TaPd2 [I4/mmm] by PBEsol -> volume 15.5 Å³ per atom [expt.: TaPd2 (Immm): volume = 15.36 Å³/atom (diffraction)]
Sr2Fe2OS2Cl2 [I4/mmm] by r2SCAN -> lattice constant a 4.236 Å, lattice constant c 19.42 Å, density 4.174 g/cm³, mean distance to the nearest neighbour 2.569 Å, shortest distance from S to its first shell of neighbours 2.665 Å, longest distance from S to its first shell of neighbours 2.665 Å
Sc2CF2 [R-3m], +2.25% (0001) biaxial strain, out-of-plane dimension fixed by HISS -> calculated smallest direct gap 2.963 eV
SrIn2SnO6 [R-3] by PBEsol -> mean electron mass 0.32 electron masses
ScGeSe3 [R-3] by PET-OMAD-S+D3(BJ) (machine-learned potential) -> energy of formation -0.95 eV per atom
Sn3Ge2Te10 [P-3m1] by rVV10 (remark: without LO-TO splitting) -> top optical phonon 133 cm⁻¹
WCu [P63/mmc] by HSE06 -> calculated band gap 0.00 eV
LaAgMo2O8 [I-4], +3% biaxial strain in the (001) plane, other dimensions held by PBEsol -> lowest optical phonon at the zone centre (negative if imaginary) 48.79 cm⁻¹, mean electronic relative permittivity 4.732, long-wavelength refractive index (mean over directions) 2.175, birefringence (extraordinary less ordinary index) -0.023